InScYN$_3$ (space group Imm2), C on the N site (next to 1 In, 4 Sc and 1 Y), under -1% of biaxial strain in the (100) plane, 16.7% C; LDA (remark: doubtful); total spin moment m$_s$ of the cell 0.330 μB; maximum spin magnetic moment on a single atom 0.089 μB
CoIrGeSi (space group P2$_1$); MACE-MPA-0 (machine-learned potential) (remark: without LO-TO splitting); ω$_{max}$(Γ) 421 cm-1
indium(III) arsenide (space group I-4m2), Cd on the In site, under -1.5% of biaxial strain in the (001) plane, 12.5% Cd; PBEsol; a-axis length 4.243 Å; unit cell dimension c 6.160 Å; average bond length at the dopant site (4 nearest neighbors) 2.594 Å; ΔV$_{atom}$/V$_{atom}$ -0.425 %
GeSiCSn (space group Pm), B on the C site (next to 3 Si and 1 Sn), 8.33% B; vdW-DF-cx; density of electronic states g(E) within roughly 0.4 eV on either side of the Fermi level 0.081 states/eV per atom
Al2O3 (space group R3m), (11-20) surface, 9.0 Å film; SCAN; computed bandgap energy 4.04 eV; vs measured: bulk Al2O3 (phase not stated): band gap 9.0 eV (bulk)
PdAu (space group Pm-3m); MACE-MPA-0 (machine-learned potential); E$_{form}$ -0.07 eV per atom
NbHfC$_2$ (space group R-3m), (10-10) surface plane, 5.5 Å film; r²SCAN; density of electronic states g(E) within roughly 0.2 eV on either side of the Fermi level 0.531 states/eV per atom
AlNb$_2$C MAX phase; r²SCAN; density of electronic states g(E) within roughly 0.2 eV on either side of the Fermi level 0.370 states/eV per atom
Ta2NbC2Si (space group I4mm), Ti substituting for Nb, 1 in 5; BLYP; density of electronic states g(E) within roughly 0.4 eV on either side of the Fermi level 0.325 states/eV per atom
α-PbF2 (space group Pnma), (010) surface, 7.7 Å film; r²SCAN; ionization potential (IP) 6.85 eV
Mo$_2$WCoSi$_8$ (space group Immm); PBEsol; mass per unit volume 7.039 g/cm^3; mean nearest-neighbour (NN) spacing 2.533 Å; a-axis length 4.495 Å; b lattice parameter 7.721 Å; unit cell dimension c 8.963 Å; average distance d$_{avg}$ from W to the 10 nearest atoms 2.616 Å
Al$_3$P$_2$As (space group P1), neutral Al self-interstitial, 24-atom cell, from the pure elements; LAK (remark: doubtful: it includes the strain energy of another functional's geometry); formation energy 4.75 eV
wurtzite zinc telluride (space group P6$_3$mc), (11-20) surface plane, 12.8 Å film; AM05; computed E$_g$^dir 2.003 eV; vs measured: ZnTe (P63mc): optical gap 3.13 eV (nanostructure, 1.5 nm, (11-20) face, UV-Vis absorption)
zirconium diphosphide (space group Pnma), (010) surface plane, 7.0 Å film; SevenNet-0 (machine-learned potential); surface energy γ 1.12 J m-2
lead zirconate titanate 50/50 (space group Pmm2), Bi on the Pb site, 12.5% Bi; PBE (remark: doubtful: the cell's symmetry or starting geometry may have kept it from a lower structure); a-axis length 4.052 Å; b lattice parameter 8.037 Å; unit cell dimension c 4.396 Å; average bond length at the dopant site (8 nearest neighbors) 2.623 Å; ΔV$_{atom}$/V$_{atom}$ -0.185 %
AlGa$_4$P$_2$As$_3$ (space group R3m), (11-20) surface plane, 5.9 Å film; r²SCAN; ionization potential (IP) 5.41 eV